Simulation summary

According to PBEsol, CsLiH2O2 (space group Pm) has an average volume per atom of 15.1 A^3/atom.
Experiment gives unstrained ZnSe (zinc blende, F-43m) a highest zone-centre phonon of 205 cm⁻¹ (powder, 300 K, Raman scattering). At the PBE level, zinc blende ZnSe (space group F-43m, No. 216) (+3% biaxial strain in the (001) plane, other dimensions held) (remark: without LO-TO splitting) shows an ω_max(Γ) of 181 cm-1.
According to PBE, GaTaO4 (space group Cmc21) (-2% biaxial strain in the (010) plane) has an E(ε) − E(0) of 6.318 meV per atom and an average in-plane normal stress (+ tensile, − compressive) of -3.821 GPa.
At the PET-OMat-S (machine-learned potential) level, InSc4N5 (space group I4/m, No. 87) (remark: without LO-TO splitting) shows an ω_max(Γ) of 538 cm-1.